Computed values

Task: estimate the DFT (r2SCAN) result for Co8Si [I4/mmm].
Answer: volume per atom 10.8 Å³ per atom

Q: What does r2SCAN+U give for Ca2V2O7 [C2/m]?
A: The volume per atom is 14.7 Å³ per atom.

Task: estimate the DFT (r2SCAN) result for Sr2Pt3O8 [C2/m].
Answer: volume per atom 14.1 Å³ per atom

Task: estimate the HSEsol result for CuGa7Al8Sb16 [P1].
Answer: volume per atom 28.1 Å³ per atom

Q: What does DFT (r2SCAN) give for Co15GeB16 [Cm]?
A: The volume per atom is 7.8 Å³ per atom.

Task: estimate the DFT (r2SCAN) result for PtSc7W12O48 [P1].
Answer: volume per atom 18.2 Å³ per atom

Task: estimate the r2SCAN+rVV10 result for rock-salt tin antimonide [Fm-3m].
Answer: volume per atom 28.4 Å³ per atom
Measurements on SnSb (Fm-3m) find a volume of 28.79 Å³/atom (diffraction).

Q: What does DFT (r2SCAN) give for CuAsSe [Pbcn]?
A: The volume per atom is 21.4 Å³ per atom.
As measured, it has a volume of 21.29 Å³/atom (diffraction).